Computed values

PBE predicts that monoclinic copper cobalt tin selenide Cu2CoSnSe4 (C2, #5) ((001)-plane biaxial strain: +2%) has a total magnetic moment per atom of 0.00 Bohr magnetons per atom.
PBE predicts that Li2TaNbO6 (R3) (+1.5% biaxial strain in the (0001) plane) has an energy relative to the unstrained structure of 2.711 meV/atom and an average in-plane stress (σxx + σyy)/2 (tensile > 0) of 3.059 GPa.
r²SCAN gives orthorhombic Al4P3As (Pmm2, #25) a theoretical band gap Eg of 1.68 eV.
EAM (force field) predicts that hcp Ru (P63/mmc, #194) ((10-10)-plane biaxial strain: +2.25%) has an average volume per atom of 14.2 Å³ per atom. Measurements on unstrained Ru (P63/mmc) find a volume of 13.57 Å³/atom (diffraction).
MACE-MPA-0 (machine-learned potential) gives tetragonal indium gallium arsenide In2Ga3As5 (I-4m2, #119) (+1.5% axial strain in the [110] direction) an energy relative to the unstrained structure of 0.700 meV/atom and an applied uniaxial stress (σ > 0 for tension) of 0.597 GPa.
LDA predicts that monoclinic Mg2ZnS2Se (Cm, #8) (keeping the Cd2ZnS2Se lattice) has a theoretical minimum direct band gap of 2.137 eV.
PET-MAD-S 1.6 (machine-learned potential) predicts that GaAl4As5 (R3m) (+1.2% biaxial strain in the (0001) plane) has an average volume per atom of 23.3 Å³ per atom.
PBEsol gives cubic strontium titanium tin oxide Sr2TiSnO6 (Fm-3m, #225) (remark: doubtful) a hole effective mass mh* harmonically averaged over directions of 1.076 m₀.
PET-MAD-S 1.6 (machine-learned potential) predicts that InGa2P2As (P3m1) (at 6 GPa) (remark: without LO-TO splitting) has a maximum zone-center phonon frequency (no LO-TO splitting) of 388 1/cm.
PET-OMat-S (machine-learned potential) predicts that cubic MoRu2Al intermetallic (Fm-3m, #225) has a VRH shear modulus G of 72.49 GPa, an aggregate Young's modulus Y (VRH) of 197.3 GPa, an elastic constant C11 of 297.7 GPa, an elastic constant C12 of 206.8 GPa, an elastic constant C44 of 99.09 GPa and a Poisson's ratio (Voigt–Reuss–Hill average) of 0.361.
PBE gives hexagonal scandium cobalt germanide ScCo6Ge6 (P6/mmm, #191) an E_form of -0.35 eV per atom.
PBE gives orthorhombic chromium niobium sulfide CrNbS4 (Cmmm, #65) (remark: doubtful: differences from other cells or methods may come from unequal k-meshes, smearings or other settings) a highest spin magnetic moment among all atomic sites of 2.107 μB.
PBE0@PBE predicts that ilmenite ZnSnO3 has a theoretical band gap Eg of 4.16 eV. When it is measured, the band gap is 3.7 eV (powder, optical absorption).
LDA predicts that monoclinic WNb3STe7 (Pm, #6) has a theoretical band gap Eg of 0.00 eV.
GFN1-xTB (tight binding) gives hexagonal WMoS2Se2 (P-6m2, #187) ((0001)-plane biaxial strain: -3%) (remark: doubtful: it relaxed to a cell whose proportions differ from the given one's by over 8%) a theoretical band gap Eg of 0.81 eV. When WMoS2Se2 (alloy, P63/mmc) is measured, the optical gap is 1.74 eV (nanostructure, UV-Vis absorbance).
EAM (force field) predicts that tetragonal AgCuAl2 intermetallic (P4mm, #99) (-3% axial strain in the [100] direction) has an energy relative to the unstrained structure of 4.792 meV/atom and an applied uniaxial stress (σ > 0 for tension) of -3.404 GPa.